Mo2K2O7 (P-1) by r²SCAN+D4 → cell parameter a 6.937 Å, lattice constant b 7.210 Å, c lattice constant 7.519 Å, lattice angle α 82.39 degrees, unit cell parameter beta 68.01 degrees, γ 85.48 degrees
CuSiO3·H2O (R-3) by HSE06+D3 (remark: in its own antiferromagnetic order) → magnetic moment 0.00 Bohr magnetons per atom
Ga2EuSe4 (Fddd) by B3LYP → heat of formation -1.21 eV/atom
Co2Si (Pnma) by DFT (PBE) → spin magnetic moment μ_S on the cobalt atom 0.44 μB
Sr2V3O18Se5 (Pnma) by r²SCAN+D3 → heat of formation -1.85 eV/atom
sulvanite (VCu3S4) by HSEsol (remark: without LO-TO splitting) → highest phonon wavenumber at q = 0 (without LO–TO splitting) 473 cm⁻¹
YbTe (Fm-3m) by HSEsol → TO(Γ) frequency 110 cm⁻¹; vs experimental value: zone-centre TO phonon = 98 cm⁻¹ (IR)
MnBi2Te4 (R-3m) by r²SCAN0 (remark: in its own antiferromagnetic order) → magnetic moment 0.00 Bohr magnetons per atom
Al2SiO6H2 (Pnma) by r²SCAN0 → cell parameter a 8.902 Å, lattice constant b 8.471 Å, c lattice constant 4.643 Å
FeSi2 (Cmce) by r²SCAN+D3 → heat of formation -0.34 eV/atom; vs experimental value: formation enthalpy = -19.4 kcal/mol (β-lebeauite, 298 K)
orthoferrite SmFeO3 (Pnma) by optB88-vdW (remark: 4f levels left out) → computed energy gap 0.54 eV; vs experimental value: optical gap = 2.06 eV
InYBa2Se5 (Cmc2_1) by vdW-DF-cx → cell parameter a 4.255 Å, lattice constant b 18.592 Å, c lattice constant 13.215 Å; vs experimental value: a = 4.252, b = 18.74, c = 13.271 Å (153 K, diffraction, on the paper's own axes)
α-MgH2 (P4_2/mnm) by PET-OMat (a learned potential that was trained on PBE), at its own relaxed structure and not DFT's → heat of formation -0.17 eV/atom; vs experimental value: formation enthalpy = -75.3 kJ/mol (rutile)
monoclinic WCaSr2O6 by r²SCAN+rVV10 → atomisation energy per atom 6.27 eV/atom
gray As (R-3m) by vdW-DF3-opt2 → cell parameter a 3.803 Å, c lattice constant 10.539 Å; vs experimental value: a = 3.76, c = 10.555 Å (powder, 298 K)
bertrandite Be4Si2O9H2 by AM05 → elastic tensor component C33 215 GPa, elastic tensor component C44 85.7 GPa, elastic tensor component C66 60.4 GPa
zircon-type VErO4 by HSE06+D3 → G (polycrystalline average) 58.9 GPa, E_iso 157 GPa, isotropic transverse contraction ratio 0.332, elastic tensor component C11 286 GPa, elastic tensor component C12 56.4 GPa, elastic tensor component C13 95.7 GPa; vs experimental value: C11 = 256.6 GPa (Brillouin scattering), C12 = 53 GPa (Brillouin scattering), C13 = 79 GPa (Brillouin scattering)
LiClO4 (Pnma) by hybrid DFT (HSE06) → heat of formation -0.56 eV/atom; vs experimental value: formation enthalpy = -380.74 kJ/mol (298.15 K)
SbAs (R3m) by PBE0 → heat of formation 0.02 eV/atom
NbYSr2O6 (P2_1/c) by HSE06+D3 → total (electronic + ionic) dielectric constant 27.6; vs experimental value: static permittivity = 32 (ceramic, microwave frequency)
Cd4P2I3 (Pbca) by DFT (PBEsol) → computed energy gap 1.53 eV
scheelite GdLiF4 by RPBE → incompressibility 66 GPa; vs experimental value: bulk modulus = 76 GPa (Birch-Murnaghan fit)
CrP4 (C2/c) by optB86b-vdW → magnetic moment 0.00 Bohr magnetons per atom
Nb2C (Pnma) by revPBE → cell parameter a 10.998 Å, lattice constant b 3.111 Å, c lattice constant 5.005 Å